DFT results

C10H2F4O2S in P-1 was studied in r2SCAN+D4, where its computed smallest direct gap equals 3.399 eV.
GaAl5P4As2 in Cm was studied in r2SCAN, where its volume equals 21.2 Å³ per atom.
Within rev-vdW-DF2, YAlCl6 in C2 (under biaxial strain of -1% in the (001) plane) is found to have a mean electron effective mass of 1.15 electron masses.
Within HSE06@PBE, WMoSSe3 in P21/m is found to have a computed band gap of 1.32 eV.
Sr2Zn7Al in P-4m2 was studied in PBEsol+SOC, where its density of states within about 0.2 eV of the Fermi level equals 0.491 states/eV per atom.
VCo2Ga in Fm-3m was studied in r2SCAN, where its density of states within about 0.4 eV of the Fermi level equals 0.351 states/eV per atom, its spin polarisation near the Fermi level equals 81.10 % and its largest spin moment on one atom equals 1.081 μB.
Within TM, CsTlVF2Br4 in I-4m2 is found to have a net magnetic moment of 0.11 μB per atom.
Within GFN1-xTB (tight binding), WCo3Si5 in I-4m2 is found to have a bulk modulus of 171 GPa.
Within PBEsol, CdAl4Sb4Se in R3m (uniaxial strain ε = -1.2% along [11-20]) is found to have a volume of 28.9 Å³ per atom.
TiCoGe in P-62m (pressurized to 2.5 GPa) was studied in r2SCAN, where its net magnetic moment equals 0.17 μB per atom.
Within PET-OMat-S (machine-learned potential), ordered Sr2.5Ca0.5Hg2 in P4/mmm is found to have a volume of 35.6 Å³ per atom.
LiYbAu2P2 in P-3m1 (on the lattice of LiYbCu2P2) was studied in PBEsol, where its bulk modulus equals 179 GPa.
HfNb4C5 in R-3m was studied in SevenNet-l3i5 (machine-learned potential), where its bulk modulus equals 280 GPa.
PbSbSe2I in C2/m was studied in r2SCAN, where its hole mass (harmonic mean over directions) equals 0.620 m_e.
Co4PdRu3 in P-6m2 was studied in LDA (remark: not the ground state; doubtful: it includes the strain energy of another functional's geometry), where its formation energy equals 0.19 eV per atom.
NiPd2CuSn2 in Immm was studied in PBEsol, where its density of states within about 0.2 eV of the Fermi level equals 0.517 states/eV per atom.
Cs2MoI3Br3 in P-3m1 (under biaxial strain of +2% in the (0001) plane) was studied in PBEsol, where its net magnetic moment equals 0.22 μB per atom.
LaMnGe in P4/nmm (uniaxial strain ε = -1% along [001]) was studied in r2SCAN+SOC, where its density of states within about 0.2 eV of the Fermi level equals 0.882 states/eV per atom, its largest spin moment on one atom equals 3.513 μB and its largest orbital moment on one atom, in size equals 0.003 μB. In experiments on unstrained LaMnGe (P4/nmm), the ordered moment is 2.41 μB (for Mn, 280 K, neutron powder diffraction).
Fe5Co4Si3 in Imm2 was studied in optPBE-vdW (remark: doubtful: it includes the strain energy of another functional's geometry), where its formation energy equals -0.31 eV per atom.
LaAg3Sb2 in P-3m1 ([1-100]–[11-20] shear strain: +3.38%) was studied in SOGGA, where its energy relative to the unstrained cell equals 3.586 meV/atom and its shear stress equals 1.558 GPa.
RbIn2TiCl6 in R3 (under biaxial strain of +1.5% in the (0001) plane) was studied in PBEsol+SOC, where its net magnetic moment equals 0.10 μB per atom.
Within r2SCANh, indium sulfide (In2S3) in R-3c is found to have a computed smallest direct gap of 1.861 eV. In the lab, In2S3 (β, I41/amd) shows a smallest direct gap of 2.03 eV (300 K, optical).
Mn2Ru4SiGe in P4/mmm (lattice fixed to that of Mn2Co4SiGe) was studied in PBEsol, where its density of states within about 0.2 eV of the Fermi level equals 0.527 states/eV per atom, its spin polarisation near the Fermi level equals 78.99 %, its shear modulus (Hill average) equals 200.4 GPa, its Young's modulus (Hill average) equals 529.0 GPa, its elastic constant C11 equals 793.4 GPa and its elastic constant C12 equals 273.8 GPa.
ordered In0.5Al0.5P in P3m1 (lattice fixed to that of InAlAs2) was studied in SCAN, where its hole mass (harmonic mean over directions) equals 0.268 m_e.
Within PBEsol, AuZn5 in P21/m is found to have a volume of 14.6 Å³ per atom.
Mn3PtPd2 in P4/mmm was studied in r2SCAN (remark: not the ground state), where its density of states within about 0.2 eV of the Fermi level equals 0.261 states/eV per atom, its spin polarisation near the Fermi level equals -16.63 % and its largest spin moment on one atom equals 4.009 μB.
6R-tantalum disulfide was studied in LDA, where its density of states within about 0.2 eV of the Fermi level equals 0.573 states/eV per atom.
Within PET-OMAD-S (machine-learned potential), HfScCu2Si2 in P21/m (under biaxial strain of +2.4% in the (100) plane) is found to have a volume of 15.5 Å³ per atom.
Within OFR2, Ba3Au4In2 in C2/m (-2.4% strain along the [010] axis, no transverse cell relaxation) is found to have a density of states within about 0.2 eV of the Fermi level of 0.636 states/eV per atom.
Within SCAN, InGa3BSb5 in R3m is found to have a computed band gap of 0.00 eV.
wadsleyite-type zinc silicate (under biaxial strain of -1.2% in the (100) plane) was studied in PBEsol, where its volume equals 9.8 Å³ per atom. In experiments on unstrained Zn2SiO4 (Imma), the volume is 9.90 Å³/atom (diffraction).
Within TASK, CsLaS2 in R-3m (+1.6% biaxial strain in the (11-20) plane) is found to have a computed band gap of 3.94 eV.